Simulation summary

Cs2AgInBr6 (P4/mmm) by HSEsol → volume 33.2 Å³/atom
Hf2TaFe3Sb3 (Imm2) by GGA-PBE → volume 18.6 Å³/atom
nickel iron nitride NiFeN (P4/mmm) by r2SCAN meta-GGA → volume 9.7 Å³/atom
Sr3Ru2O7 (I4/mmm) by r2SCAN meta-GGA → volume 13.1 Å³/atom [experiment: volume 12.96 Å³/atom (diffraction)]
Li2Fe5S8 (C2) by r2SCAN meta-GGA → volume 20.3 Å³/atom
MnZnNCl (P3m1) by r2SCAN+rVV10 → volume 16.2 Å³/atom
vanadium chromium silicide VCrSi$_4$ (P4/mmm) by r2SCAN meta-GGA → volume 12.1 Å³/atom
magnesium cadmium sulfide MgCdS$_2$ (Cmmm) by r2SCAN+rVV10 → volume 24.8 Å³/atom